Simulation summary

In experiments on CaSnS3 (orthorhombic, Pnma), the band gap is 1.72 eV (film). CaSnS3 [R-3c] was studied in r2SCANh+SOC, where its calculated minimum direct band gap equals 1.215 eV.
Cs2AuCdI [P4/nmm] (at 8 GPa) was studied in PBEsol, where its V/N equals 29.6 Å³/atom.
Experiment gives unstrained YAlO3 (P63/mmc) a volume of 12.34 Å³/atom (diffraction). rhombohedral yttrium orthoaluminate [R-3c, rhombohedral] (biaxial ε∥ = +1.2%, (0001) plane) was studied in r²SCAN, where its V/N equals 10.3 Å³/atom.
Within SG4, Mo2BGa [P63/mmc] is found to have a V/N of 13.3 Å³/atom.
Within vdW-DF3-opt1, orthorhombic CsMg3ZnPAs2 [Pmm2, orthorhombic] is found to have an enthalpy of formation of -0.64 eV per atom.
Within r²SCAN, monoclinic ScAlN2 [C2/m, monoclinic] (-1% strain applied along the [100] axis) is found to have a ΔE vs. the undeformed cell of 1.567 meV/atom and an axial stress under uniaxial loading (tensile positive) of -4.805 GPa.
tetragonal RbLiSe [P4/nmm, tetragonal] (keeping the KLiSe lattice) was studied in GW (G0W0 from PBE), where its calculated minimum direct band gap equals 4.452 eV.
Within LAK, Heusler ZrPd2Sn is found to have a V/N of 19.0 Å³/atom.
Within MACE-MPA-0 (machine-learned potential), trigonal Ga3BN2P2 [P3m1, trigonal] is found to have an enthalpy of formation of -0.21 eV per atom.
Within PET-OMat-S (machine-learned potential), tetragonal Al5P3As2 [I-4m2, tetragonal] (remark: without LO-TO splitting) is found to have a highest Γ-point phonon frequency of 457 1/cm.
Experiment gives PbO (Pbcm) a band gap of 2.8 eV (massicot). Within PBEsol, β-lead monoxide [Pbcm, orthorhombic] is found to have a calculated band gap of 1.98 eV.
Experimentally, TiO2 (anatase, I41/amd) has a smallest direct gap of 3.5 eV. Within evGW@r2SCAN, tetragonal titania [I4/mmm, tetragonal] is found to have a calculated minimum direct band gap of 7.369 eV.
hexagonal Mg6PdIn2 [P-62m, hexagonal] was studied in MS1, where its V/N equals 21.3 Å³/atom.
Within PBEsol, rhombohedral Y2Rh3Ge [R-3m, rhombohedral] is found to have a V/N of 17.2 Å³/atom.
Within PBEsol, CaCoMnGe2 [I-4m2] (+1.5% biaxial strain in the (001) plane, other dimensions held) is found to have a N(E) within ~0.2 eV of EF of 0.533 states/eV per atom, a spin polarization ratio near the Fermi energy of -21.17 %, a highest spin magnetic moment among all atomic sites of 2.453 μ_B, a ΔE vs. the undeformed cell of 4.702 meV/atom and an average in-plane stress (tensile positive) of 2.959 GPa.
Within r²SCAN, tetragonal AlB4N5 [I-4m2, tetragonal] (at 10 GPa) is found to have an a of 2.619 Å, a c-axis length of 18.98 Å, a density ρ of 3.578 g cm⁻³, a mean NN distance of 1.597 Å, a shortest center-to-vertex distance in the N coordination polyhedron of 1.573 Å and a largest N–ligand distance in the first coordination shell of 1.582 Å.
Within SOGGA, monoclinic In2Sc3P5 [C2/m, monoclinic] is found to have a N(E) within ~0.4 eV of EF of 0.249 states/eV per atom.
Within r2SCAN+rVV10, trigonal W2SnS4Se2 [P3m1, trigonal] is found to have a density ρ of 6.974 g cm⁻³, a mean NN distance of 2.542 Å, an a of 3.261 Å, a c-axis length of 19.97 Å and an average Sn-site bond length (6 nearest neighbors) of 2.771 Å.
NaGeO6I [P312] (-3% biaxial strain in the (0001) plane) was studied in HSE06, where its strain component in the direction normal to (0001) equals 2.069 %.
tetragonal Li4SrN2 [I41/amd, tetragonal] was studied in r²SCAN, where its calculated band gap equals 1.38 eV.
Within HISS+SOC, tetragonal YInSc2Te2 [P4mm, tetragonal] (biaxial ε∥ = +1.6%, (001) plane) is found to have a N(E) within ~0.2 eV of EF of 0.490 states/eV per atom, a ΔE vs. the undeformed cell of 3.429 meV/atom and an average in-plane stress (tensile positive) of 1.407 GPa.
Within PBEsol, Zr4CdGa [I422] (-1% uniaxial strain along [110]) (remark: without LO-TO splitting) is found to have a highest Γ-point phonon frequency of 255 1/cm.
B20 RuGe was studied in PBEsol (remark: without LO-TO splitting), where its highest Γ-point phonon frequency equals 300 1/cm.
tetragonal ZrCu6Al [P4/mmm, tetragonal] was studied in HSE06, where its calculated band gap equals 0.00 eV.